Computed values

Compound & Space group & System & Functional & Theoretical bandgap [eV] & experiment \\
\hline
Ti7Ni3 & P63mc & (10-10) surface, 13.5 Å film & HSE & 0.00 & - \\
tetragonal PdTi₄(001) & I4/mmm & film 8.5 angstroms in thickness & MS-PBEl & 0.00 & - \\
InAu5Sb2 & P21/m & - & HSE12s & 0.00 & - \\
orthorhombic Sr₃GeO(100) & Pnma & film 3.5 angstroms in thickness & HISS+SOC & 0.33 & - \\
Mn2Fe5 & P-1 & (010) surface, 10.6 Å film & HSE & 0.00 & - \\
hexagonal PbYbLi & P-6m2 & - & r²SCAN+rVV10 & 0.00 & - \\
Sr3Bi2O & Cmcm & - & HSE & 0.00 & - \\
monoclinic ordered Ga₀.₆Al₀.₄P₀.₂As₀.₈(010) & Cm & film 4.0 angstroms in thickness & HISS+SOC & 2.72 & - \\
monoclinic WTi₄(010) & P2₁/m & film 9.1 angstroms in thickness & GGA-PBEsol & 0.00 & - \\
trigonal SnPb₂S₂Te(11-20) & P-3m1 & film 4.3 angstroms in thickness & HSEsol & 1.98 & - \\
GaAl2As3 & Pmn21 & (100) surface, 10.0 Å film & HSE & 1.41 & - \\
InGaS3 & Cmc21 & - & HSEsol & 2.68 & InGaS3 (P61): band gap 2.73 eV (imaging spectroscopic ellipsometry) \\
HfZr4C4N & I4/mmm & (001) surface, 11.6 Å film & HSE & 0.00 & - \\
Hf2Zn & I4/mmm & (100) surface, 11.2 Å film & r²SCAN & 0.00 & - \\
tetragonal SnNi₂Tb₂(100) & P4/mbm & film 7.2 angstroms in thickness & GGA-PBEsol & 0.00 & - \\
tetragonal AgCa₂(100) & I4/mcm & film 14.8 angstroms in thickness & HSEsol+SOC & 0.00 & - \\
monoclinic Nb₂Ta₈Zr & C2/m & - & MVS & 0.00 & - \\
monoclinic Pd₅Ti₂ & C2/c & - & HSE & 0.00 & - \\
triclinic InAuMgTe₃ & P1 & - & GW (G0W0@r²SCAN) & 0.57 & - \\
orthorhombic MoHfN₂(100) & Pnma & film 8.1 angstroms in thickness & HSE & 0.00 & - \\
YFeB & P4/nmm & - & GGA-PBEsol & 0.00 & - \\
trigonal Al₂NbZr₃C₂(11-20) & P3m1 & film 6.5 angstroms in thickness & GGA-PBEsol & 0.00 & - \\
trigonal InIr₂O₆(11-20) & P-31m & film 7.7 angstroms in thickness & r²SCAN & 0.00 & - \\
GeSeTe & P3m1 & sheet, 2 layers & r²SCAN+rVV10 & 0.00 & - \\
In4SnTe5 & I4/mmm & (100) surface, 8.8 Å film & HSE & 0.00 & - \\
tetragonal Al₅Ni₂Ti(100) & I4/mmm & film 7.8 angstroms in thickness & HSE & 0.00 & - \\
trigonal Be₂MgP₂(11-20) & P-3m1 & film 12.7 angstroms in thickness & HSE & 1.41 & - \\
tetragonal LuLiF₄ & I4₁/a & - & WC & 7.34 & band gap 11.0 eV (scheelite) \\
rhombohedral CuAgCo₂(11-20) & R3m & film 7.8 angstroms in thickness & HSE12s & 0.00 & - \\
orthorhombic FeOsP₂ & Pmc2₁ & - & r²SCAN & 0.00 & - \\
tetragonal FeNi & P4/nmm & - & GGA-PBEsol & 0.00 & - \\
cubic IrCa₆Sr₂(111) & Fm-3m & film 19.5 angstroms in thickness & HSE & 0.00 & - \\